Calculated properties

We ran GGA-PBEsol on a neutral Zn vacancy (site 2 of 4) in Zn7Ga3 (P-1) (30-atom cell) (remark: doubtful) and found that its electronic density of states near the Fermi level (within about 0.4 eV) is 0.269 states/eV per atom.

We ran mBEEF on neutral V_Sr (next to 3 Ag and 2 Pd) in Ag₂Pd₂Sr₇ (Imm2) (supercell of 33 atoms) (remark: doubtful: a label or description may not fit the structure that was computed) and found that its electronic density of states near the Fermi level (within about 0.4 eV) is 0.556 states/eV per atom.

When Al_Ni in MnN₂Ni (I-42d) (site fraction 1/8) is calculated with r2SCAN meta-GGA, the electronic density of states near the Fermi level (within about 0.4 eV) is 0.648 states/eV per atom.

We ran r2SCAN meta-GGA on neutral Ga_Bi in Bi₄Ca₂Ga (I4/mmm) (supercell of 28 atoms) and found that its electronic density of states near the Fermi level (within about 0.4 eV) is 0.422 states/eV per atom.

When Zn_Mn in L12 MnNi₃ (Pm-3m) (site fraction 1/8) is calculated with r2SCAN meta-GGA, the electronic density of states near the Fermi level (within about 0.4 eV) is 0.688 states/eV per atom, the electron spin polarization in an energy window around E_F is -29.30 %, the total spin magnetic moment of the cell is 39.56 μ_B and the largest local magnetic moment (spin contribution) is 3.624 μ_B.

When a neutral Nb vacancy in TiTa2NbMo4 (R-3m) (32-atom cell) is calculated with HSE03, the electronic density of states near the Fermi level (within about 0.4 eV) is 0.806 states/eV per atom.

When a neutral Ni vacancy (site 2 of 8) in Ni31Si12 (P321) (43-atom cell) is calculated with DFT-LDA, the electronic density of states near the Fermi level (within about 0.4 eV) is 0.681 states/eV per atom.

We ran GGA-PBEsol on neutral Auᵢ in Au₃InZr₄ (P4/mmm) (supercell of 32 atoms) and found that its electronic density of states near the Fermi level (within about 0.4 eV) is 0.885 states/eV per atom.

We ran mBEEF on In₇Sn₅ (Pmm2) and found that its electronic density of states near the Fermi level (within about 0.4 eV) is 0.442 states/eV per atom.

We ran r2SCAN meta-GGA on Mn_Ta in Si₂Ta (P3₁12) (site fraction 1/9) and found that its electronic density of states near the Fermi level (within about 0.4 eV) is 0.286 states/eV per atom.

We ran vdW-DF-C09 on AuC₂SiTa₄ (P-6m2) and found that its electronic density of states near the Fermi level (within about 0.4 eV) is 0.426 states/eV per atom.

When Ag₅Nb₂Pd₃Pt₂ (Cm) is calculated with rev-vdW-DF2, the electronic density of states near the Fermi level (within about 0.4 eV) is 0.614 states/eV per atom.

When Al substituting for Ge (site 3 of 7) in Ge7C (Pm) (1 in 28) is calculated with HSE12s, the electronic density of states near the Fermi level (within about 0.4 eV) is 0.092 states/eV per atom.

When neutral Liᵢ in CrO₆Sr₂Ti (Fm-3m) (supercell of 40 atoms) is calculated with HSE06 hybrid DFT (remark: doubtful: the run may have ended in a false, metastable or unconverged electronic or spin state), the electronic density of states near the Fermi level (within about 0.4 eV) is 0.081 states/eV per atom, the electron spin polarization in an energy window around E_F is 100 % and the largest local magnetic moment (spin contribution) is 2.037 μ_B.

We ran DFT-LDA on MoPd2Au2 (P-3m1) and found that its electronic density of states near the Fermi level (within about 0.4 eV) is 0.735 states/eV per atom.

We ran GGA-PBEsol on a neutral Ir vacancy in IrCu2Al9 (P4/mmm) (48-atom cell) and found that its electronic density of states near the Fermi level (within about 0.4 eV) is 0.350 states/eV per atom.

When Mo₂Si₃Ti₃ (Amm2) is calculated with HISS, the electronic density of states near the Fermi level (within about 0.4 eV) is 0.427 states/eV per atom.

We ran rev-vdW-DF2 on Cl_Se (site 5 of 7) in Hf₂Se₇Ta₂Te (Pm) (site fraction 1/14) and found that its electronic density of states near the Fermi level (within about 0.4 eV) is 0.427 states/eV per atom.

We ran rev-vdW-DF2 on Au_Nb in C15 Cr₂Nb (site fraction 1/8) and found that its electronic density of states near the Fermi level (within about 0.4 eV) is 1.043 states/eV per atom.

When In₇Ni₃ (Im-3m) is calculated with HSE06 hybrid DFT, the electronic density of states near the Fermi level (within about 0.4 eV) is 0.211 states/eV per atom.

When Ir8AgPtCu2 (Imm2) is calculated with r2SCAN+SOC, the electronic density of states near the Fermi level (within about 0.4 eV) is 1.127 states/eV per atom and the mixing enthalpy with respect to Amm2 Ir₄AgCu and Amm2 Ir₄PtCu is -0.687 meV per atom.

We ran optB88-vdW on AlB2-type TiB2 (P6/mmm) and found that its electronic density of states near the Fermi level (within about 0.4 eV) is 0.143 states/eV per atom.

When Al_Zn in V₇Zn (R-3m) (site fraction 1/4) is calculated with r2SCAN meta-GGA, the electronic density of states near the Fermi level (within about 0.4 eV) is 1.163 states/eV per atom.

We ran vdW-DF2 on In₄Mg₅Pd₄ (I4/m) and found that its electronic density of states near the Fermi level (within about 0.4 eV) is 0.310 states/eV per atom.

When Ir_Pt in L12 CrPt₃ (Pm-3m) (site fraction 1/24) is calculated with r2SCAN meta-GGA (remark: doubtful), the electronic density of states near the Fermi level (within about 0.4 eV) is 1.072 states/eV per atom, the electron spin polarization in an energy window around E_F is 48.59 %, the total spin magnetic moment of the cell is 22.81 μ_B and the largest local magnetic moment (spin contribution) is 3.162 μ_B.

We ran SOGGA on Nb₅Ni₂V (P-4m2) and found that its electronic density of states near the Fermi level (within about 0.4 eV) is 1.180 states/eV per atom and its mixing enthalpy with respect to Pm-3n V₃Ni and Pm-3n Nb₃Ni is 27.10 meV per atom.

When neutral Te_Sb (site 4 of 4) in Sb₄SeTe₅ (Imm2) (supercell of 30 atoms) is calculated with DFT-LDA (remark: doubtful: the cells may differ in a second way, such as a distortion that only some of them made, so their differences needn't come from the stated change), the electronic density of states near the Fermi level (within about 0.4 eV) is 0.533 states/eV per atom.

We ran GGA-PBEsol on Co_Sb in rhombohedral Sb (site fraction 1/32) and found that its electronic density of states near the Fermi level (within about 0.4 eV) is 0.420 states/eV per atom.

In experiments on BFe (Pnma), the ordered moment is 1.1 μB (for Fe, 4 K, magnetisation). We ran r2SCAN meta-GGA on BFe (Cmcm) and found that its electronic density of states near the Fermi level (within about 0.4 eV) is 0.489 states/eV per atom, its electron spin polarization in an energy window around E_F is -48.52 % and its largest local magnetic moment (spin contribution) is 2.026 μ_B.

When W substituting for Ge in Hf3Ge2 (P4/mbm) (1 in 12) is calculated with HSE06 hybrid DFT, the electronic density of states near the Fermi level (within about 0.4 eV) is 0.448 states/eV per atom.

When Nb4N5 (I4/m) is calculated with MS1, the electronic density of states near the Fermi level (within about 0.4 eV) is 0.221 states/eV per atom.

We ran DFT-LDA on NbS₃SeW (P2₁/m) and found that its electronic density of states near the Fermi level (within about 0.4 eV) is 0.475 states/eV per atom.